diamond cubic Si; MACE-MPA-0 (machine-learned potential); volume per atom 20 Å³ per atom; vs experimental value: volume = 20.02 Å³/atom (298 K, diffraction)
ReFePtNi (space group Pmmm, no. 47); DFT (PBE) (remark: not the ground state); volume per atom 13 Å³ per atom
NiAs-type TiAs (space group P63/mmc), +1.6% biaxial strain in the (0001) plane; DFT (PBE); volume per atom 18 Å³ per atom
Li3FeN2 (space group Ibam), +1% uniaxial strain along [010]; PET-OMat-S (machine-learned potential); volume per atom 9 Å³ per atom
TmNi₉Sn₂ (space group P4/mbm, no. 127); DFT (PBE); volume per atom 14 Å³ per atom
ordered Zr₀.₂₅Ti₀.₇₅O₂ (space group P2, no. 3); rigid-ion Morse (force field); volume per atom 11 Å³ per atom
ordered InP₀.₅As₀.₅ (space group Cm, no. 8), +1% uniaxial strain along [100]; DFT (LDA); volume per atom 26 Å³ per atom
PbWO5 (space group Pmn21), at 6 GPa; DFT (PBEsol); volume per atom 15 Å³ per atom
tetragonal BaTiO₃; DFT (PBEsol); volume per atom 13 Å³ per atom; vs experimental value: volume = 12.86 Å³/atom (diffraction)
GeSb₂Te₄ (space group I4̄m2, no. 119); optB88-vdW; volume per atom 33 Å³ per atom
ZrS₂ (space group P4₂/nmc, no. 137); DFT (PBEsol); volume per atom 20 Å³ per atom
AlBP2 (space group C2/m); rev-vdW-DF2; volume per atom 15 Å³ per atom
dhcp Al (space group P63/mmc), at 1.5 GPa; optB88-vdW; volume per atom 16 Å³ per atom; vs experimental value: Al (Fm-3m) at ambient pressure: volume = 16.60 Å³/atom (diffraction)
corundum-type In2O3 (space group R-3c); revPBE; volume per atom 14 Å³ per atom; vs experimental value: volume = 12.61 Å³/atom (diffraction)
LaScO₃ (space group P3m1, no. 156); DFT (PBE); volume per atom 14 Å³ per atom; vs experimental value: LaScO3 (Pnma): volume = 13.31 Å³/atom (diffraction)
ordered Na₀.₅Li₀.₅IrO₂ (space group P2/m, no. 10); SevenNet-0 (machine-learned potential); volume per atom 11 Å³ per atom
ordered Mg₀.₅Zn₀.₅ (space group P6₃/mmc, no. 194), -2% biaxial strain in the (0001) plane; DFT (PBEsol); volume per atom 17 Å³ per atom
SiO₂ (space group Pna2₁, no. 33); PET-OMat-S (machine-learned potential); volume per atom 16 Å³ per atom; vs experimental value: SiO2 (P3221): volume = 12.57 Å³/atom (diffraction)
Pb₄SnSeTe₄ (space group R3m, no. 160); PET-OMat-S (machine-learned potential); volume per atom 34 Å³ per atom
Gd₂Zr₂O₇ pyrochlore; PBE+U; volume per atom 14 Å³ per atom
rock-salt CdS (space group Fm3̄m, no. 225); DFT (PBE); volume per atom 21 Å³ per atom; vs experimental value: CdS (F-43m): volume = 24.81 Å³/atom (diffraction)
CdGeS2 (space group I4/mcm), +2.4% biaxial strain in the (001) plane; rev-vdW-DF2; volume per atom 27 Å³ per atom
ordered Zr₀.₂₅Ti₀.₇₅N (space group Cmmm, no. 65), -0.8% biaxial strain in the (001) plane; PET-MAD-S 1.6 (machine-learned potential); volume per atom 10 Å³ per atom
hexagonal Mg₂Ni, -1% uniaxial strain along [0001]; EAM (force field) (remark: doubtful: it relaxed to a cell whose proportions differ from the given one's by over 8%); volume per atom 19 Å³ per atom; vs experimental value: unstrained Mg2Ni (P6222): volume = 17.17 Å³/atom (diffraction)